Simulation summary

## Ti₃FeN (Cmcm, #63)
DFT (r2SCAN) results
volume: 13 Å³ per atom

## Co5Al4Si (P4/mmm)
DFT (r2SCAN) results
volume: 11 Å³ per atom

## SrPt₂AlSn (P2₁/m, #11)
DFT (r2SCAN) results
volume: 22 Å³ per atom

## Ba₂CeHgSe₅ (Cmc2₁, #36)
r2SCAN+rVV10 results
volume: 30 Å³ per atom

## TaS2 (C2/m)
r2SCAN+rVV10 results
volume: 20 Å³ per atom
lab value: TaS2 (Fmm2): volume 35.06 Å³/atom (diffraction)

## La2Cu3AuAs4 (P-4m2)
DFT (r2SCAN) results
volume: 19 Å³ per atom

## CoNi₅Zn₄ (P4/mmm, #123)
DFT (r2SCAN) results
volume: 11 Å³ per atom

## Ca₃Ni₄As₄ (Immm, #71)
DFT (r2SCAN) results
volume: 18 Å³ per atom

## FeIBr (P-1, #2)
r2SCAN+U+rVV10 results
volume: 33 Å³ per atom

## HfFePdAl (F-43m, #216)
DFT (r2SCAN) results
volume: 15 Å³ per atom

## BaIr₂Sb₂ (P2₁/m, #11)
DFT (r2SCAN) results
volume: 23 Å³ per atom

## MnGeOSe (P4/nmm, #129)
r2SCAN+rVV10 results
volume: 21 Å³ per atom

## HfZrTiNi₂Pd₂As₄ (Pm, #6)
DFT (r2SCAN) results
volume: 17 Å³ per atom

## La4YC10 (Fmmm)
DFT (r2SCAN) results
volume: 17 Å³ per atom

## Ca₂FeWO₆ (P1, #1)
r2SCAN+U results
volume: 12 Å³ per atom

## SrHf₄Te₈ (C2/m, #12)
r2SCAN+rVV10 results
volume: 34 Å³ per atom